LiNiGaCl6 (space group #163) | MACE-MPA-0 (machine-learned potential) (remark: not the ground state) | GH: 20.28 GPa | Young's modulus E in the Hill approximation: 52.63 GPa | C11: 65.63 GPa | C12: 30.79 GPa | C13: 29.04 GPa | C33: 82.12 GPa
Ta3WC2 (space group P-3m1), P-3m1 order with 25% unlike pairs | PET-MAD-S 1.6 (machine-learned potential) | bulk modulus: 265 GPa
Pd3Cd3Sb2 (space group #6) | SCAN | computed band gap Eg: 0.0 eV
Mg2SnSiN4 (space group #5), at p = 4 GPa | r2SCAN | mean atomic volume: 12 Å3/atom
Ba2ZrTiO6 (space group #225), at p = 7.5 GPa | r2SCAN | mean atomic volume: 13 Å3/atom
Y2AlN3 (space group I4/mmm) | PET-OMat-S (machine-learned potential) | formation energy from the elements: -1.3 eV/atom
TaAl3 (space group #139), using the VAl3 cell parameters | LDA | computed band gap Eg: 0.0 eV [experiment: unstrained TaAl3 (I4/mmm): band gap = 0 eV (metallic, no gap)]
LaMn2Ni3 (space group #191) | PBEsol | mean atomic volume: 15 Å3/atom
InGa5As6 (space group #157) | HSE06@PBE | computed band gap Eg: 0.9 eV
Ga3Sb3Se4Te5 (space group Cm) | PBE+D3(BJ) | density of electronic states g(E) within roughly 0.4 eV on either side of the Fermi level: 0.287 states/eV per atom
HfZrGe2 (space group #123) | LAK | mean atomic volume: 21 Å3/atom
rock-salt TaC (space group Fm-3m) | PBEsol | density of electronic states g(E) within roughly 0.2 eV on either side of the Fermi level: 0.313 states/eV per atom | mean Fermi speed: 9.635 10⁵ m/s | direction-averaged Drude plasma frequency: 8.301 eV | mean ρ0 × λ over crystal directions: 6.957 10⁻¹⁶ Ω m² [experiment: plasma energy = 7.9 eV (fit to optical phase data)]
Sr2NbSnO6 (space group #87) | RPBE | mean atomic volume: 15 Å3/atom
Sc4In3AlN8 (space group #6) | PBEsol | computed lowest direct bandgap: 1.242 eV
Ni4SiGe3 (space group #6), +2% uniaxial strain parallel to [010] | PBE | mean atomic volume: 14 Å3/atom
TaWTe4, sheet | r2SCAN | vacuum work function: 5.0 eV
CO2 (space group #180) | r2SCAN | lowest zone-centre optic mode frequency (negative when imaginary): -260.7 cm-1 | ε∞ (isotropic average): 3.158 | directionally averaged long-wavelength refractive index: 1.777 | signed birefringence (nε − nω): 0.001 [experiment: CO2 (solid, Pa-3): refractive index = 1.41 (at 589 nm)]
Li5GaN2Te (space group #123) | rSCAN (remark: doubtful) | electron band mass: 0.25 m_e
α-Ti (space group P63/mmc), +2.4% biaxial strain in the (0001) plane, other dimensions held | GFN1-xTB (tight binding) (remark: without LO-TO splitting) | highest-frequency Γ mode without LO–TO splitting: 292 cm-1
Ti2NbN3 (space group #164), (0001) in-plane biaxial strain of +1.2% | PBE | density of electronic states g(E) within roughly 0.2 eV on either side of the Fermi level: 0.485 states/eV per atom | average of the two in-plane principal stresses (tension taken as positive): 4.977 GPa
GeIn2Te4, sheet | PBEsol | vacuum work function: 5.2 eV
TaNb2VO10 (space group #6), at p = 8 GPa | PBE+U | computed lowest direct bandgap: 2.105 eV
LaFeO3 (space group #167), R3c symmetry prior to optimization | revPBE (remark: doubtful: it includes the strain energy of another functional's geometry) | E − E(R-3c): -0.26 meV per atom
Hg2PBr (space group #166) | PBE | formation energy from the elements: 0.0 eV/atom
Ir2WTiO8 (space group #6) | PBE | mean atomic volume: 11 Å3/atom
HfZrTi2O8 (space group #47), (001) plane strained biaxially by +2%, remaining dimensions unchanged | PET-OMat-S (machine-learned potential) | elastic strain energy: 15.89 meV per atom | average of the two in-plane principal stresses (tension taken as positive): 10.21 GPa
CdZn2S2Te (space group #156), (11-20) in-plane biaxial strain of +1% | PBEsol | strain perpendicular to the (11-20) plane: -0.941 %
Ga4PAs2Sb (space group #38) | GFN1-xTB (tight binding) (remark: without LO-TO splitting) | highest-frequency Γ mode without LO–TO splitting: 284 cm-1
AlSi2O6 (space group #21), (001) in-plane biaxial strain of -3% | MACE-MPA-0 (machine-learned potential) | mean atomic volume: 15 Å3/atom
PbSnO3 (space group Imma) | PBEsol | electron band mass: 0.87 m_e
Na4SeSO8 (space group #22), -3.6% uniaxial strain parallel to [100] | r2SCAN | electron band mass: 0.64 m_e
Pb3CoIrO6 (space group R-3c) | PBE+U | formation energy from the elements: -1.2 eV/atom